Computed values

With rVV10, we obtain for Mo2BC [Cmcm] a cell volume per atom of 11 Å³ per atom.
With r²SCAN+D3, we obtain for YMnO3 [P63cm] a formation enthalpy of -3.1 eV/atom.
Calculations on Ni3TeO6 [R3] (on the r2SCAN+U structure) with G0W0@r²SCAN+U yield a computed Eg^dir of 3.54 eV. As measured, Ni3TeO6 (R3) has a band gap of 2.6 eV (single crystal, optical transmittance).
With revTPSS, we obtain for monoclinic ZrO2 [P21/c] an elastic stiffness coefficient c33 of 218 GPa, an elastic stiffness coefficient c44 of 89.7 GPa and an elastic stiffness coefficient c66 of 130 GPa.
With DFT (LDA), we obtain for CuAl2-type Fe2B a total magnetic moment per atom of 0.8 μB per atom. In the lab, Fe2B (I4/mcm) shows a saturation moment per atom of 1.27 μB (extrapolated to 0 K).
With PBE0, we obtain for rutile-type CoF2 a cell volume per atom of 12 Å³ per atom. When it is measured, the volume is 11.68 Å³/atom (293 K, diffraction).
Calculations on Ba3MgTa2O9 (barium magnesium tantalum oxide) [P-3m1] with MS2 yield a cell volume per atom of 14 Å³ per atom. In experiments on it, the volume is 13.65 Å³/atom (diffraction).
With SCAN, we obtain for Tl2Cd2(SO4)3 [P213] a lattice parameter a of 10.368 Å. Experimentally, it has a = 10.385 Å (langbeinite).
Calculations on D0a NbNi3 with DFT-PBEsol yield a formation enthalpy of -0.3 eV/atom. In experiments on it, the formation enthalpy is -130 kJ/mol, or -0.33 eV per atom (give or take 0.049, by calorimetry).
Calculations on Fe3C-type Pd3Si with B3LYP yield a formation enthalpy of -0.6 eV/atom. When it is measured, the formation enthalpy is -253 kJ/mol (298 K).
With SCAN, we obtain for ZnTe [F-43m] an aggregate shear modulus of 25.3 GPa, an orientation-averaged Young's modulus of 64.8 GPa, an isotropic Poisson's ratio of 0.281, an elastic stiffness coefficient c11 of 71.6 GPa, an elastic stiffness coefficient c12 of 38.3 GPa and an elastic stiffness coefficient c13 of 38.3 GPa. Experiment gives it a shear modulus of 23.5 GPa, a Young's modulus of 61.1 GPa, a Poisson's ratio of 0.31, a C11 of 71.3 GPa (cubic) and a C12 of 40.78 GPa (cubic, single crystal, 298 K, constant E).
Calculations on L12 PdCu3 [Pm-3m] with LAK yield a formation enthalpy of -0.1 eV/atom.
Calculations on GdAg2 [I4/mmm] with rVV10 yield a cell volume per atom of 23 Å³ per atom. Experimentally, it has a volume of 21.84 Å³/atom (diffraction).
Calculations on alpha-NaVO3 [C2/c] (on the r2SCAN structure) with diffusion Monte Carlo yield a cohesive energy of 5.12 eV/atom.
Calculations on CsIO3 [R3m] with r²SCAN+D3 yield a formation enthalpy of -1.1 eV/atom. When CsIO3 (phase not stated) is measured, the formation enthalpy is -525.9 kJ/mol (298 K).
Calculations on spinel CdCr2S4 [Fd-3m] with AM05 yield a lattice parameter a of 10.166 Å. In experiments on it, a = 10.247 Å (cubic spinel, 300 K, X-ray diffraction).